crystal & symmetry & case & experiment & functional & remark & result \\
\hline
HgCuAgSiS4 & I-4 & - & - & r2SCAN meta-GGA & - & volume 20.7 Å³ per atom \\
AlZnAgTi & Pmmm & - & - & MS2 & - & volume 15.6 Å³ per atom \\
keutschite (Cu2AgAsS4) & - & - & - & DFT (PBEsol) & without LO-TO splitting & highest zone-center phonon frequency 335 cm⁻¹ \\
ZnIn4Sb4S & R3m & - & - & HSE12s & - & theoretical smallest direct gap 0.321 eV; hole mass (harmonic mean over directions) 0.080 m_e \\
Co4WMoHf6 & I4/mmm & on the lattice of Al6MoWCo4 & - & r2SCAN meta-GGA & - & density of states within about 0.4 eV of the Fermi level 0.800 states/eV per atom \\
TaScSr2O6 & R-3 & - & - & HSE06 hybrid DFT & - & mean electron effective mass 0.65 electron masses \\
PbB2SiO6 & R-3 & - & - & r2SCAN meta-GGA & without LO-TO splitting & highest zone-center phonon frequency 1257 cm⁻¹ \\
GaP (gallium monophosphide) & P6_3/mmc & at 2 GPa & GaP (F-43m) at ambient pressure: volume = 20.24 Å³/atom (diffraction) & GFN1-xTB (tight binding) & - & volume 18.4 Å³ per atom \\
CaMg5Se6 & C2/m & - & - & SevenNet-l3i5+D3(BJ) (machine-learned potential) & - & bulk modulus 64 GPa \\
TaNb2V2N5 & P3m1 & - & - & DFT (PBEsol) & - & formation energy -1.29 eV per atom \\
Al4CdP4Te & R3m & - & - & DFT (PBEsol) & - & volume 22.6 Å³ per atom \\
CdZnSSe & Pmm2 & -1.2% biaxial strain in the (001) plane & - & Stillinger-Weber (force field) & - & volume 23.4 Å³ per atom \\
Ti2Ba3Se6 & I4/mmm & on the lattice of Ba3Ti2S6 & - & HSE06 hybrid DFT & - & theoretical band gap 0.00 eV \\
AlNi4CuP & P4/mmm & - & - & SevenNet-0 (machine-learned potential) & - & elastic constant C44 50.67 GPa; Poisson's ratio (Hill average) 0.377; longitudinal speed of sound in a polycrystal 5.679 km/s; transverse speed of sound in a polycrystal 2.525 km/s; elastic Debye temperature 374.2 K \\
AuBa2 & P-3m1 & +4.5% shear strain between [11-20] and [0001] & - & PET-OMat-S (machine-learned potential) & - & energy relative to the unstrained cell -1.052 meV/atom; shear stress 0.132 GPa \\
Pb4S6SeTe & R3m & on the lattice of Sn4S6SeTe & - & rev-vdW-DF2 & - & theoretical band gap 0.00 eV \\